DFT results

AlBN2 (space group No. 115) / DFT (PBEsol) / electron effective mass m* 0.42 m0
TaWMo2P4 (space group Amm2), +1% biaxial strain in the (001) plane / DFT (PBEsol) / atomic volume 15 Å^3/atom
YTaO4 (space group P-4m2) / MACE-MPA-0 (machine-learned potential) (remark: without LO-TO splitting) / highest Γ-point phonon frequency 655 cm-1 [lab value: YTaO4 (M fergusonite (monoclinic)): highest zone-centre phonon 825 cm⁻¹ (Raman-active modes only, Raman spectroscopy)]
γ-AlTi / MEAM (force field) / energy relative to the P3m1 phase -264.6 meV per atom
φ-AgIn2 (space group I4/mcm), +0.8% biaxial strain in the (001) plane / DFT-LDA / atomic volume 21 Å^3/atom [lab value: unstrained AgIn2 (I4/mcm): volume 22.17 Å³/atom (diffraction)]
WVO4 (space group No. 119) / DFT (PBEsol) (remark: without LO-TO splitting) / highest Γ-point phonon frequency 686 cm-1
Nb3V3S8 (space group Pm), +1.2% biaxial strain in the (100) plane / MACE-MPA-0 (machine-learned potential) / atomic volume 19 Å^3/atom
NiCo2Ti (space group No. 123), under biaxial strain of -1.6% in the (100) plane / MACE-MPA-0 (machine-learned potential) / total energy per atom referenced to zero strain 6.637 meV per atom / avg. in-plane stress (+ = tension) -5.794 GPa
Mn2S3 (space group R-3c) / DFT (PBE) (remark: not the ground state) / largest atomic spin magnetic moment 1.865 μB
FeCa2Ge2O7 (space group No. 113) / PBE+U / enthalpy of formation -2.5 eV atom⁻¹
W2NbTaC4 (space group No. 10), under biaxial strain of -0.5% in the (100) plane / DFT (PBE) / electronic DOS in a window of about ±0.2 eV centered on the Fermi energy 0.405 states/eV per atom / total energy per atom referenced to zero strain 0.982 meV per atom / avg. in-plane stress (+ = tension) -2.854 GPa
TiSiO4 (space group P2), +1.5% uniaxial strain along [001] / r²SCAN+D3(BJ) / calculated band-gap energy 4.5 eV
Co2CdMgO4 (space group No. 160) / DFT (PBEsol) / calculated density 5.375 g/cm^3 / mean nearest-neighbour distance 1.961 Å / length of lattice vector a 3.247 Å / lattice constant c 32.33 Å / mean distance between the cobalt site and the 4 closest atoms 1.939 Å
GaCr2 (space group No. 139) / SevenNet-l3i5 (machine-learned potential) / Hill-averaged shear modulus GH 38.80 GPa / modulus of elasticity (Hill average) 107.8 GPa / stiffness matrix element C11 162.4 GPa / stiffness matrix element C12 140.3 GPa / stiffness matrix element C13 161.1 GPa / stiffness matrix element C33 327.8 GPa
Hg6SSe2Te3 (space group No. 156), shear strain of +3.6% between the [0001] and [1-100] directions / r2SCAN meta-GGA / total energy per atom referenced to zero strain 1.532 meV per atom / shearing stress 0.428 GPa
Al2SbAs (space group R3m), -1.6% biaxial strain in the (0001) plane / DFT (PBE) / length of lattice vector a 4.163 Å / lattice constant c 20.94 Å / calculated density 3.974 g/cm^3 / mean nearest-neighbour distance 2.528 Å / minimum first-shell distance around Al 2.485 Å / maximum first-shell Al–neighbour separation r_max 2.686 Å